Calculated properties

According to SevenNet-0 (machine-learned potential), Zn₂CuGeO₄ [No. 160] has a shear modulus (VRH average) of 19.48 GPa, a VRH Young's modulus of 54.96 GPa, a ν_VRH of 0.411, a longitudinal wave speed cL in a polycrystal of 4.844 km s⁻¹, a transverse sound velocity vt of the polycrystalline aggregate of 1.882 km s⁻¹ and a θD from elastic constants of 273.8 K.
At the MACE-MPA-0 (machine-learned potential) level, Sr2ZrHfO6 [Pmm2] shows a minimum optical phonon frequency ω_min at the Γ point (imaginary modes negative) of 44.55 cm-1.
At the SevenNet-0 (machine-learned potential) level, CoNiSn₂ [No. 51] shows a bulk modulus of 119 GPa.
At the PBE+D3 level, InGa7Se4S4 [Cm] (+1% uniaxial strain along [010]) shows an energy difference ΔE with respect to the unstrained lattice of 0.550 meV per atom and a uniaxial stress (+ tensile, − compressive) of 0.729 GPa.
At the PBE level, MnPtP [No. 216] shows a calculated energy gap of 0.0 eV.
According to MACE-MPA-0 (machine-learned potential), CrSi [F-43m] has an E − E(P213) of 1309 meV per atom.
When NaO4I (scheelite type, I41/a) at ambient pressure is measured, the density is 4.174 g/cm³ (single crystal, X-ray density, X-ray diffraction). When NaO4I (scheelite, I41/a) at ambient pressure is measured, a = 5.34, c = 11.956 Å (303 K, X-ray powder diffraction). At the PBE level, scheelite-type NaO4I [I41/a] (at 3 GPa) shows a unit cell dimension a of 5.292 Å, a lattice parameter c of 11.75 Å, a ρ of 4.317 g/cm^3, an average nearest-neighbor distance of 1.912 Å, a shortest I–neighbor distance in the first coordination shell of 1.798 Å and a maximum first-shell I–neighbour separation r_max of 1.798 Å.
According to PET-MAD-S 1.6 (machine-learned potential), Ge₃Sb₄ [No. 176] has a shear modulus (VRH average) of 9.27 GPa, a VRH Young's modulus of 25.11 GPa, a C11 of 38.02 GPa, a C12 of 20.50 GPa, a C13 of 23.78 GPa and a C33 of 49.40 GPa.
At the HSE06@PBE level, GaAlPAs [No. 156] (-1% isotropic strain within the (0001) plane) shows a calculated minimum direct band gap of 2.138 eV.
Experimentally, unstrained TeO2 (amorphous) has an optical gap of 3.37 eV. According to PBE, gamma-tellurium(IV) oxide [No. 19] (+1.6% [100] uniaxial strain) has a calculated energy gap of 2.9 eV.
At the PBE level, BePtSe₃ [No. 63] (at p = 4 GPa) shows a ρ of 7.292 g/cm^3, an average nearest-neighbor distance of 2.281 Å and an average Se-site bond length (first coordination sphere) of 2.255 Å.
According to PBE, EuSnN₂ [No. 156] (+0.8% isotropic strain within the (0001) plane) has a magnetic moment per atom of 1.6 Bohr magnetons per atom.
According to r2SCAN+D3(BJ), corundum-type dirhodium trioxide (+3% isotropic strain within the (0001) plane) has a hole effective mass mh* harmonically averaged over directions of 2.189 m0, an energy difference ΔE with respect to the unstrained lattice of 19.52 meV per atom and a mean in-plane stress (negative in compression) of 9.958 GPa.
Experiment gives OsAl2 (I4/mmm) a = 3.162, c = 8.302 Å. According to PBE, OsAl2 [I4/mmm] has a unit cell dimension a of 3.184 Å, a lattice parameter c of 8.335 Å, a ρ of 9.599 g/cm^3, an average nearest-neighbor distance of 2.625 Å, a shortest Os–neighbor distance in the first coordination shell of 2.625 Å and a maximum first-shell Os–neighbour separation r_max of 3.184 Å.
At the LDA level, Ti₃TaNi₂Al₆ [No. 10] shows a density of electronic states g(E) within roughly 0.4 eV on either side of the Fermi level of 0.602 states/eV per atom.
According to PBEsol, HgBa₂Ca₂Pd₃O₈ [No. 123] has a formation energy of -1.7 eV atom⁻¹.
At the PBEsol level, a sheet of FeS (-1.5% uniaxial strain in its plane, at right angles to a shortest lattice vector) shows an average nearest-neighbor distance of 2.149 Å, a thickness t measured between outermost atomic centres of 2.451 Å, a shortest S–neighbor distance in the first coordination shell of 2.149 Å, a maximum first-shell S–neighbour separation r_max of 2.161 Å and a transverse in-plane strain ε_trans of 0.982 %.
According to PBE+D3(BJ), Pt3Se4S2 [R3] (-1% biaxial strain in the (0001) plane) has an εzz (z normal to the (0001) plane) of 1.599 %.
According to LDA, CdSn₅Se₆ [No. 35] has a formation energy of -0.3 eV atom⁻¹.
At the PBE level, Sr2HfSnO6 [I4/m] (+2% uniaxial strain along [110], other dimensions held) shows a calculated energy gap of 4.3 eV.
According to PBEsol, enargite-type copper(I) tetrathiophosphate has a formation energy of -0.3 eV atom⁻¹.
According to PBE, Pb3Si3C4Ge2 [P3m1] (at 20 GPa) has a unit cell dimension a of 3.222 Å, a lattice parameter c of 20.16 Å, a ρ of 8.238 g/cm^3, an average nearest-neighbor distance of 2.080 Å and an average Pb-site bond length (first coordination sphere) of 2.696 Å.
At the PBE level, TaWS₄ [No. 187] (+2% isotropic strain within the (0001) plane) shows a calculated energy gap of 0.0 eV.
According to PBEsol, BaHCl (barium hydride chloride) [No. 194] (same cell size and shape as SrHCl) has a minimum optical phonon frequency ω_min at the Γ point (imaginary modes negative) of 85.23 cm-1.